Simulation summary

crystal, symmetry, system, functional, remark, result, measured
PdSb3Ta2, P-4m2, at the lattice parameters of Zr2PdSb3, r2SCAN, -, lowest q = 0 optical phonon frequency ν_opt (minus sign if imaginary) 65.34 cm-1, -
BiSbSeTe2, P2/m, uniaxially strained by +0.75% along [010], HSE06+D3(BJ), -, theoretical min. direct gap 0.183 eV; strain energy per atom 0.345 meV atom⁻¹; uniaxial stress (tension positive) 0.506 GPa, -
O2Si, Ibam, -, DD-RSH-CAM, -, theoretical min. direct gap 11.03 eV, "O2Si (P42/mnm): optical gap = 8.75 eV (single crystal, 290 K, optical absorption threshold)"
Sc2Te4Ti, Cmmm, -, r2SCAN, -, mean density of states in a window of roughly ±0.2 eV centred on EF 0.454 states/eV per atom; DOS spin polarization near EF 55.36 %; largest on-site spin moment 1.206 Bohr magnetons, -
Ba2Cl2MnO2, I4/mmm, -, LDA+U, not the ground state, net spin moment 0.7 Bohr magnetons per atom, -
PSc4Se3, Pm-3m, -2% equibiaxial strain in (111), r2SCAN, without LO-TO splitting, highest phonon wavenumber at q = 0 (without LO–TO splitting) 297 cm-1, -
AgKSe, P6_3/mmc, -, BEEF-vdW, -, theoretical min. direct gap 0.199 eV, -
Al3CN2Zr6, C2/m, -, r2SCAN, without LO-TO splitting, highest phonon wavenumber at q = 0 (without LO–TO splitting) 594 cm-1, -